DFT results

Formula; Symmetry; System; Theory; Remark; Result; measured
hexagonal Sb2Te; P-3m1; +3% biaxial strain in the (0001) plane; BEEF-vdW; without LO-TO splitting; top optical phonon 157 cm-1; Sb2Te (P-3m1): highest zone-centre phonon 162 cm⁻¹ (film, Raman at room temperature)
SnHg2GeAs4; I-4; -; PET-MAD-S 1.6 (machine-learned potential); -; bulk modulus 59 GPa; -
Ir5Ta; Cmmm; -; GGA-PBEsol; -; bulk modulus 359 GPa; -
AgPd4; R-3m; -; HISS; -; calculated band gap 0.0 eV; -